First-principles data

DFT (PBE) predicts that a (10-10) film of InAs (about 8 Å thick, with P for the outermost As) has a theoretical band gap of 1.0 eV.
PBE0@PBE predicts that a 2D slab of SnPb3O4 in #107 (3 layers thick) has a theoretical band gap of 2.4 eV.
HSE06@PBE predicts that HfZrS4 in #12 has a theoretical band gap of 1.9 eV.
rSCAN predicts that the (111) surface of Cs2TeCl6 in Fm-3m (17.4 Å film) has a theoretical band gap of 2.7 eV. In experiments on bulk Cs2TeCl6 (Fm-3m), the optical gap is 2.51 eV (powder, optical absorption edge).
SCAN predicts that theta-aluminium oxide has a theoretical band gap of 5.2 eV. Experiment gives it a band gap of 7.4 eV (θ).
hybrid DFT (HSE06) predicts that SnSb2Te4 in #166 has a theoretical band gap of 0.3 eV.
DFT (LDA) predicts that ZnCd3Te2Se2 in #35 has a theoretical band gap of 0.4 eV.
PBE0@PBE predicts that a 2D slab of 1T-hafnium disulphide in #164 (4 layers thick) has a theoretical band gap of 2.6 eV. Experimentally, bulk HfS2 (1T, CdI2-type, P-3m1) has a band gap of 1.99 eV (300 K, optical absorption).
PW91 predicts that the (11-20) facet of Cd2AsCl in #156 (film thickness 9.0 Å) has a theoretical band gap of 0.8 eV.
HSEsol gives In3PAs2 in #20 a theoretical band gap of 0.7 eV. Experimentally, In3PAs2 (alloy, F-43m) has a band gap of 0.7 eV (0 K, transmission edge and photoluminescence).
RPBE gives a sheet of Hf2Sn2TeS3Se4 a theoretical band gap of 0.2 eV.
DFT (PBEsol) gives the (001) facet of orthorhombic strontium zirconium oxide in #62 (film thickness 5.8 Å) a theoretical band gap of 3.4 eV.